Simulation summary

SevenNet-l3i5 (machine-learned potential) run on Cu3Au-type AuAg3, same cell size and shape as Ag3In finished: polycrystalline P-wave velocity = 2.901 km s⁻¹, polycrystalline shear wave velocity = 1.132 km s⁻¹, elastic Debye temperature θD = 142.9 K
PET-OMat-S (machine-learned potential) run on L12 ScGa3 (space group Pm-3m) finished: polycrystalline P-wave velocity = 4.446 km s⁻¹, polycrystalline shear wave velocity = 2.411 km s⁻¹, elastic Debye temperature θD = 308.3 K
PET-OMat-S (machine-learned potential) run on fluorite-type niobium dihydride (space group Fm-3m) finished: polycrystalline P-wave velocity = 6.671 km s⁻¹, polycrystalline shear wave velocity = 3.366 km s⁻¹, elastic Debye temperature θD = 561.7 K
GGA-PBEsol run on hexagonal FePd (space group P-6m2) finished: polycrystalline P-wave velocity = 5.344 km s⁻¹, polycrystalline shear wave velocity = 2.689 km s⁻¹, elastic Debye temperature θD = 379.6 K
GGA-PBEsol run on cubic NiVSi (space group F-43m) finished: polycrystalline P-wave velocity = 7.112 km s⁻¹, polycrystalline shear wave velocity = 3.728 km s⁻¹, elastic Debye temperature θD = 524.3 K
MACE-MPA-0 (machine-learned potential) run on cubic PdMo3 (space group Pm-3m) finished: polycrystalline P-wave velocity = 5.451 km s⁻¹, polycrystalline shear wave velocity = 2.308 km s⁻¹, elastic Debye temperature θD = 310.8 K
r²SCAN run on zinc-blende SiGe (space group F-43m) finished: polycrystalline P-wave velocity = 6.614 km s⁻¹, polycrystalline shear wave velocity = 4.039 km s⁻¹, elastic Debye temperature θD = 478.3 K
PET-MAD-S 1.6+D3(BJ) (machine-learned potential) run on cubic CaBa3H8 (space group Pm-3m) finished: polycrystalline P-wave velocity = 4.372 km s⁻¹, polycrystalline shear wave velocity = 2.788 km s⁻¹, elastic Debye temperature θD = 345.9 K
r²SCAN run on rhombohedral silver indium telluride (space group R-3m) finished: polycrystalline P-wave velocity = 3.366 km s⁻¹, polycrystalline shear wave velocity = 1.662 km s⁻¹, elastic Debye temperature θD = 184.7 K; vs experiment: AgInTe2 (I-42d): transverse speed of sound = 1.5 km/s (at room temperature, by ultrasonic pulse-echo, on a polycrystal), Debye temperature = 156 K (calorimetric, low-temperature heat capacity); AgInTe2 (diamond-like, I-42d): longitudinal speed of sound = 3.159 km/s (ceramic, ultrasonic resonance interference)
MACE-MPA-0+D3(BJ) (machine-learned potential) run on LaGaO3 (space group Pm-3m) finished: polycrystalline P-wave velocity = 6.771 km s⁻¹, polycrystalline shear wave velocity = 3.735 km s⁻¹, elastic Debye temperature θD = 545.1 K
PET-MAD-S 1.6 (machine-learned potential) run on CsSrF3 (space group Pm-3m) finished: polycrystalline P-wave velocity = 4.138 km s⁻¹, polycrystalline shear wave velocity = 2.267 km s⁻¹, elastic Debye temperature θD = 270.2 K
PET-MAD-S 1.6 (machine-learned potential) run on CuSe (space group F-43m) finished: polycrystalline P-wave velocity = 4.188 km s⁻¹, polycrystalline shear wave velocity = 1.692 km s⁻¹, elastic Debye temperature θD = 210.0 K